r²SCAN predicts that SnCdF$_{6}$ [R$\bar{3}$, no. 148] has a volume per atom of 15.0 Å3/atom. In the lab, SnCdF6 (R-3) shows a volume of 15.06 Å³/atom (diffraction).
r²SCAN gives Co5Ni3 [Cmmm] a volume per atom of 10.7 Å3/atom.
vdW-DF3-opt2 gives BiZr [Cmcm, no. 63] a volume per atom of 25.0 Å3/atom. As measured, it has a volume of 24.80 Å³/atom (293 K, diffraction).
r²SCAN predicts that Rh$_{2}$BaB$_{2}$ [I4/mmm, no. 139] has a volume per atom of 17.5 Å3/atom. Experimentally, it has a volume of 17.24 Å³/atom (diffraction).